Compound; Symmetry; Case; Functional; Result; experiment
Ra₂WMoO₆; R3̄m, #166; -; r²SCAN+U; V/N 14.3 Å^3/atom; -
In₂SnTeBr₂; Cmmm, #65; -; HSE; calculated smallest direct gap 0.85 eV; -
Eu₃HF₅; Amm2, #38; -; r²SCAN; ΔHf -3.51 eV atom⁻¹; -
MgCdP₈; P1̄, #2; -; HSE; calculated band-gap energy 1.02 eV; -
RbLiMn2P2; P4/nmm; element: Mn; r²SCAN+U+V (U and V by linear response); r2SCAN+U+V max. site moment 4.30 Bohr magnetons; -
MgOsSi; P4/nmm, #129; wavelength: 633, thickness: 10; r²SCAN, for the best-conducting or the mean polarisation; energy of the lowest-lying plasmon mode for the most conducting or the mean polarization 20.42 eV; -
cubic cesium tantalate; -; -; r²SCANh; magnetization M 0.00 μB per atom; -
Ta₃WMoC₄; R3m, #160; non-spin-polarized; r²SCAN; bulk modulus K 327 GPa; -
MnAuSn; F4̄3m, #216; -; GGA-PBE; "highest magnetic moment on any atom 4.01 Bohr magnetons; saturation magnetization 0.74 T; magnitude of the spin polarization at the Fermi level 31 %; lowest energy among non-FM spin configurations, referenced to FM 110 meV per magnetic atom"; ordered moment 3.8 μB (for Mn), saturation moment per atom 1.267 μB (saturation magnetisation)
epsilon-indium sulfide; -; -; r²SCAN; V/N 22.3 Å^3/atom; volume 21.83 Å³/atom (diffraction)
LuWOs₂; Pm3̄m, #221; -; r²SCAN; "shear modulus G 65 GPa; Young's modulus (Y) 179 GPa"; -
Heusler Co₂TiAl; -; -; GGA-PBE; ΔHf -0.62 eV atom⁻¹; formation enthalpy -0.57 eV/atom (powder, 298 K, high-temperature direct synthesis calorimetry)
ZnAlCrO₄; P4̄m2, #115; -; r²SCAN+U; "highest magnetic moment on any atom 2.42 Bohr magnetons; saturation magnetization 0.00 T; lowest energy among non-FM spin configurations, referenced to FM -27.6 meV per magnetic atom"; -
PtIn4; I41/amd; -; GGA-PBE; calculated band-gap energy 0.00 eV; -
Cs3Bi2Br9; R3m; -; r²SCAN+rVV10; magnetization M 0.00 μB per atom; -
NaAl₂F₇; Cmcm, #63; -; r²SCAN; calculated smallest direct gap 7.92 eV; -